{"compound": "GaAlTe2", "space_group": "P-6m2", "method": "DFT-HSE06", "calculated smallest direct gap [eV]": 1.80}
{"compound": "Mo5Se6Cl6", "space_group": "P31m", "method": "r2SCAN+rVV10", "calculated smallest direct gap [eV]": 1.42}
{"compound": "KLiSi2O5", "space_group": "P21", "method": "DFT-HSE06", "calculated smallest direct gap [eV]": 6.68}
{"compound": "BaSc2F8", "space_group": "Fm-3m", "method": "DFT-HSE06", "calculated smallest direct gap [eV]": 8.73}
{"compound": "Rb2AgF5", "space_group": "F222", "method": "DFT-r2SCAN", "calculated smallest direct gap [eV]": 0.92}
{"compound": "calcium metaborate (CaB2O4)", "space_group": "C2", "method": "DFT-HSE06", "calculated smallest direct gap [eV]": 8.21}
{"compound": "manganese carbodiimide (MnCN2)", "space_group": "R-3m", "method": "DFT-HSE06", "calculated smallest direct gap [eV]": 3.95, "density [g cm⁻³]": 3.38}
{"compound": "Rb3U4O12", "space_group": "P4mm", "method": "r2SCAN+U", "calculated smallest direct gap [eV]": 1.24}
{"compound": "LiMnRuBr6", "space_group": "P312", "method": "r2SCAN+U+rVV10", "calculated smallest direct gap [eV]": 0.53}
{"compound": "LaAuCdAs2", "space_group": "P3m1", "method": "DFT-HSE06", "calculated smallest direct gap [eV]": 0.60}
{"compound": "Cs3LaF6", "space_group": "Fm-3m", "method": "DFT-HSE06", "calculated smallest direct gap [eV]": 7.14}
{"compound": "RbPaF6", "space_group": "P-31c", "method": "DFT-HSE06", "calculated smallest direct gap [eV]": 6.91}
{"compound": "Pb3O4", "space_group": "Pnnm", "method": "DFT-HSE06", "calculated smallest direct gap [eV]": 2.70}
{"compound": "TiTc2O6", "space_group": "P-31m", "method": "DFT-HSE06", "calculated smallest direct gap [eV]": 2.51, "density [g cm⁻³]": 6.01}
{"compound": "Mg3IBr5", "space_group": "P31m", "method": "DFT-HSE06", "calculated smallest direct gap [eV]": 5.31}
{"compound": "Cs2AuI7", "space_group": "I4/mmm", "method": "DFT-HSE06", "calculated smallest direct gap [eV]": 1.24}
{"compound": "PbSnS2", "space_group": "Pmn21", "method": "DFT-HSE06", "calculated smallest direct gap [eV]": 1.72}
{"compound": "SrRe2O8", "space_group": "I4/m", "method": "optB86b-vdW", "calculated smallest direct gap [eV]": 4.18}
{"compound": "LiBaInAs2", "space_group": "I-4m2", "method": "HSEsol", "calculated smallest direct gap [eV]": 0.83, "density [g cm⁻³]": 5.59, "signed distance to the hull of all other phases (positive above) [meV per atom]": -49}
{"compound": "Ruddlesden-Popper strontium orthotitanate", "experimental value": "density = 4.7 g/cm³", "method": "DFT-HSE06", "calculated smallest direct gap [eV]": 3.76, "density [g cm⁻³]": 5.04, "signed distance to the hull of all other phases (positive above) [meV per atom]": -11}
{"compound": "BaCu2Te2", "space_group": "Pnma", "method": "DFT-HSE06", "calculated smallest direct gap [eV]": 1.29}
{"compound": "Li3ZnInGe2", "space_group": "R3m", "method": "DFT-HSE06", "calculated smallest direct gap [eV]": 0.40}
{"compound": "MgHgMoO4", "space_group": "F-43m", "method": "DFT-HSE06", "calculated smallest direct gap [eV]": 4.43}
{"compound": "scheelite-type sodium bismuth tungstate", "space_group": "I-4", "experimental value": "NaBiW2O8 (alloy, I41/a): band gap = 3.5 eV (300 K, optical transmission)", "method": "DFT-HSE06", "calculated smallest direct gap [eV]": 4.82, "density [g cm⁻³]": 7.53}